{"compound": "Cs₂O₆BrCl", "space_group": "Cm", "method": "MACE-MPA-0 (machine-learned potential)", "average volume per atom [Å³ per atom]": 22.3}
{"compound": "monoclinic hafnium dioxide(0 0 1) surface", "system": "slab thickness = 10.3 Å", "method": "PW91", "remark": "doubtful: it includes the strain energy of another functional's geometry", "specific surface energy [J m-2]": 1.44}
{"compound": "titanium(112̄0) surface", "space_group": "P6/mmm", "system": "slab thickness = 11.3 Å", "method": "PW91", "mean density of states in a window of roughly ±0.2 eV centred on E_F [states/eV per atom]": 1.480}
{"compound": "Ge₂STe(0 1 0) surface", "space_group": "Cm", "system": "slab thickness = 4.0 Å", "method": "LDA", "remark": "doubtful: it includes the strain energy of another functional's geometry", "specific surface energy [J m-2]": 0.40}
{"compound": "RbSO2F", "space_group": "P21/m", "system": "(001) surface, 13.6 Å film", "method": "PBE0@PBE", "IP [eV]": 7.73}
{"compound": "CuZn₂As₂O₈(0 0 1) surface", "space_group": "P1̄", "system": "slab thickness = 18.8 Å", "method": "PBEsol0", "E_vac − E_CBM [eV]": 4.74}
{"compound": "BaPbAl₄Te₈", "space_group": "P422", "system": "neutral Al vacancy defect (site 2 of 2), relative to the pure elements, supercell of 28 atoms", "method": "PBE", "formation enthalpy [eV]": 2.91}
{"compound": "ZrNiSi₂(1 0 0) surface", "space_group": "Pmn2₁", "system": "slab thickness = 7.7 Å", "method": "LDA", "remark": "doubtful: it includes the strain energy of another functional's geometry", "specific surface energy [J m-2]": 1.80}
{"compound": "Nb4VSe8", "space_group": "P63/mmc", "method": "PBEsol", "mean density of states in a window of roughly ±0.4 eV centred on E_F [states/eV per atom]": 0.408, "spin polarisation near the Fermi level [%]": 29.96, "highest spin magnetic moment among all atomic sites [Bohr magnetons]": 1.540}
{"compound": "K₂TaNbO₆", "space_group": "P4/mmm", "system": "neutral O vacancy defect (next to 2 Ta), 30-atom supercell", "method": "PBEsol", "remark": "doubtful: the moment doesn't fit the electron count, so bands are partly filled on this k-mesh", "total spin magnetic moment of the cell [Bohr magnetons]": 0.761, "highest spin magnetic moment among all atomic sites [Bohr magnetons]": 0.078}
{"compound": "rocksalt scandium monophosphide(0 0 1) surface", "system": "slab thickness = 10.6 Å", "method": "PBE", "mean NN distance [Å]": 2.617, "extent of the slab's atomic coordinates along the surface normal [Å]": 8.134, "minimum nearest-neighbour distance [Å]": 2.576}
{"compound": "Ga₃P₂As(0 1 0) surface", "space_group": "Imm2", "system": "slab thickness = 5.9 Å", "method": "PBE", "E_vac − E_CBM [eV]": 4.83}
{"compound": "RbNaHI(1 1 0) surface", "space_group": "P4mm", "system": "slab thickness = 9.2 Å", "method": "HSE06@PBE", "calculated band gap [eV]": 4.06}
{"compound": "Hf3TaTi4Si8", "space_group": "Pm", "system": "neutral Ta interstitial, 32-atom cell", "method": "PBEsol", "mean density of states in a window of roughly ±0.4 eV centred on E_F [states/eV per atom]": 0.422}
{"compound": "NbW₃Se₈", "space_group": "Pmm2", "system": "neutral Se vacancy defect (site 4 of 4), relative to the pure elements, supercell of 24 atoms", "method": "PET-MAD-S 1.6 (machine-learned potential)", "remark": "doubtful: it includes the strain energy of another functional's geometry", "formation enthalpy [eV]": 2.92}
{"compound": "Bi₂Sb₂Se₃Te₃", "space_group": "Cm", "method": "RPBE+D3", "remark": "doubtful: the gap is so narrow that the bands may be inverted", "hole conductivity effective mass (directional harmonic mean) [m_0]": 0.098}
{"compound": "tantalum(V) oxide(0 1 0) surface", "space_group": "Pmmn", "system": "slab thickness = 19.5 Å", "method": "PBE", "specific surface energy [J m-2]": 0.67}
{"compound": "Ta3NbN4O4", "space_group": "Cm", "method": "SCAN", "calculated widest gap in the density of states around E_F [eV]": 2.311, "calculated HOMO-LUMO energy gap ΔE_HL [eV]": 2.311}
{"compound": "elemental ruthenium", "system": "film with its surfaces parallel to the (001) planes, thickness ≈ 10 Å, Co substituted for the outermost Ru", "method": "PBE", "remark": "doubtful", "magnetic moment per atom [μB/atom]": 0.69}
{"compound": "CoNiSi4", "space_group": "C2/m", "system": "(100) surface, 18.7 Å film", "method": "LDA", "E_vac − E_F [eV]": 5.04}
{"compound": "SnGe", "space_group": "I4̄m2", "method": "MACE-MPA-0 (machine-learned potential)", "average volume per atom [Å³ per atom]": 28.5}
{"compound": "Ge₄SSe₃", "space_group": "Pm", "system": "neutral Se-on-Ge antisite defect (site 3 of 4), relative to the pure elements, supercell of 32 atoms", "method": "LDA", "remark": "doubtful: it includes the strain energy of another functional's geometry", "formation enthalpy [eV]": 1.28}
{"compound": "Ba₂CaMoO₆", "space_group": "Fm3̄m", "method": "PBE", "average volume per atom [Å³ per atom]": 15.1, "lab value": "volume 14.71 Å³/atom (diffraction)"}
{"compound": "orthorhombic Ti₃Sn(0 0 1) surface", "system": "slab thickness = 7.0 Å", "method": "PBEsol", "specific surface energy [J m-2]": 1.84}